Simulation summary

| Compound | Space group | Case | expt. | Theory | Remark | Result |
|---|---|---|---|---|---|---|
| α-NaFeO2-type BiKS$_2$ | - | - | - | DFT (PBEsol) | doubtful | lattice thermal conductivity along the c axis at 300 K 1.430 W/(m K) |
| B2 CoAl | Pm-3m | +2% uniaxial strain along [001], other dimensions held | unstrained CoAl (Pm-3m): resistivity = 14 μΩ cm (295 K) | DFT (PBEsol) | - | resistivity from phonons at 300 K (in the basal plane) 4.467 μΩ cm; resistivity from phonons at 300 K (along c) 4.208 μΩ cm; electron-phonon coupling constant λ 0.071; electrons' mean free path at 300 K 56.79 nm |
| AlB2-type B$_2$Hf | No. 191 | - | - | DFT (r2SCAN) | without LO-TO splitting | highest zone-center phonon frequency 814 cm-1 |
| AlCu$_6$Rh | No. 187 | - | - | DFT (r2SCAN) | - | volume 12 Å³/atom |
| cubic perovskite Br$_3$CdCs | - | - | - | DFT (PBEsol) | - | Poisson's ratio (Hill average) 0.303; longitudinal speed of sound in a polycrystal 3.119 km/s; transverse speed of sound in a polycrystal 1.659 km/s; elastic Debye temperature 172.1 K |
| AgPZn | No. 216 | - | - | HSE03 | - | calculated band gap 0.0 eV |
| tetragonal PtS | - | - | volume = 18.36 Å³/atom (diffraction) | PET-MAD-S 1.6 (machine-learned potential) | - | volume 19 Å³/atom |
| wurtzite ZnS | P63mc | started as wurtzite | ZnS (F-43m): highest zone-centre phonon = 278 cm⁻¹ (at 16 K, by Raman scattering) | DFT (PBEsol) | without LO-TO splitting | highest zone-center phonon frequency 337 cm-1 |